Calculated properties

When tetragonal lithium gallium nitride in I4₁/amd, No. 141 is calculated with PET-OMat-S+D3(BJ) (machine-learned potential) (remark: without LO-TO splitting), the highest Γ-point phonon frequency is 964 1/cm.
In experiments on CsCl (Pm-3m), the highest zone-centre phonon is 101 cm⁻¹ (film, far-infrared transmission). We ran PET-OMat-S (machine-learned potential) on α-CsCl in Pm-3m (remark: without LO-TO splitting) and found that its highest Γ-point phonon frequency is 74 1/cm.